r2SCAN gives tetragonal intermetallic Rh4PdBe5 in P4/mmm a volume of 10.7 Å³/atom.

r2SCAN predicts that hexagonal La3(TeO6)(BO3) in P63 has a volume of 14.0 Å³/atom.

r²SCAN+rVV10 predicts that rhombohedral YIn3Se4 (yttrium indium selenide) in R-3m has a volume of 27.0 Å³/atom.

r2SCAN predicts that tetragonal Y2Pd5Ge2 (yttrium palladium germanide) in P4/mmm has a volume of 17.7 Å³/atom.

r²SCAN+rVV10 gives tetragonal Ag2ScGaSe4 (silver scandium gallium selenide) in I-4 a volume of 25.8 Å³/atom.

r2SCAN predicts that tetragonal Fr2RbZrOF5 in I4mm has a volume of 21.8 Å³/atom.

r2SCAN predicts that VCrMn2 in P4/mmm has a volume of 13.8 Å³/atom.

r2SCAN predicts that tetragonal Ca2La2CuTi3O12 in P4/mmm has a volume of 12.3 Å³/atom.

r²SCAN+rVV10 predicts that triclinic C32H28Ag2F2N2O4 in P-1 has a volume of 9.5 Å³/atom.

Measurements on Ba3GeS5 (Pnma) find a volume of 27.49 Å³/atom (296 K, diffraction). r²SCAN+rVV10 predicts that Ba3GeS5 in I4/mcm has a volume of 27.1 Å³/atom.

Experiment gives Cs3GaAs2 (P21/c) a volume of 40.30 Å³/atom (diffraction). r²SCAN+rVV10 predicts that Cs3GaAs2 in P21/c has a volume of 39.3 Å³/atom.

r²SCAN+rVV10 gives monoclinic C13H19NO4S in P21 a volume of 8.1 Å³/atom.

r²SCAN+rVV10 predicts that rhombohedral SrPtCl6 (strontium platinum chloride) in R-3m has a volume of 25.2 Å³/atom.

r²SCAN+rVV10 gives monoclinic Y5AsTe5 in C2/m a volume of 30.3 Å³/atom.

r²SCAN+U+rVV10 gives RbCuAuCl6 in P1 a volume of 27.3 Å³/atom.

r2SCAN predicts that rhombohedral MgZn2WO6 (magnesium zinc tungsten oxide) in R3 has a volume of 10.6 Å³/atom.

r2SCAN predicts that orthorhombic K3OsH7 (potassium osmium hydride) in Fmm2 has a volume of 13.6 Å³/atom.

r2SCAN predicts that orthorhombic intermetallic Sr3Pd2Zn3 in Cmcm has a volume of 24.9 Å³/atom.

r²SCAN+rVV10 gives tetragonal TlInGa2Br8 (thallium indium gallium bromide) in I-4m2 a volume of 36.4 Å³/atom.

r²SCAN+rVV10 gives rhombohedral TlYIn2I6 (thallium yttrium indium iodide) in R3 a volume of 44.2 Å³/atom.

When C10H8Cl2Fe (C2/c) is measured, the volume is 10.85 Å³/atom (173 K, diffraction). r²SCAN+rVV10 gives monoclinic C10H8Cl2Fe in C2/c a volume of 10.4 Å³/atom.

r2SCAN predicts that Cs3NaIrO6 in R-3c has a volume of 19.6 Å³/atom.

In the lab, AsPO4 (Pnma) shows a volume of 12.71 Å³/atom (diffraction). r²SCAN+rVV10 gives monoclinic AsPO4 in P21/m a volume of 12.6 Å³/atom.

r2SCAN predicts that tetragonal intermetallic RuPt8 in I4/mmm has a volume of 15.3 Å³/atom.

Experiment gives GaAs (F-43m) a volume of 22.59 Å³/atom (diffraction). r²SCAN+rVV10 gives tetragonal GaAs (gallium arsenide) in P42/mnm a volume of 23.7 Å³/atom.

r²SCAN+rVV10 predicts that monoclinic C8H10N6O5 in P21 has a volume of 9.5 Å³/atom.

In experiments on C18H14N2O4 (P-1), the volume is 9.52 Å³/atom (100 K, diffraction). r²SCAN+rVV10 gives triclinic C18H14N2O4 in P-1 a volume of 9.1 Å³/atom.

r2SCAN gives tetragonal intermetallic Ba3MgAg2 in P4/mmm a volume of 36.5 Å³/atom.

r2SCAN predicts that rhombohedral intermetallic Y3Pt8Ag in R3m has a volume of 18.3 Å³/atom.

r2SCAN predicts that rhombohedral Sn2PSe in R-3m has a volume of 23.9 Å³/atom.

r²SCAN+rVV10 gives orthorhombic Cu2GeTe2Se in Imm2 a volume of 24.6 Å³/atom.

r²SCAN+rVV10 gives orthorhombic Ba2CuUS5 (barium copper uranium sulfide) in Cmc21 a volume of 25.4 Å³/atom.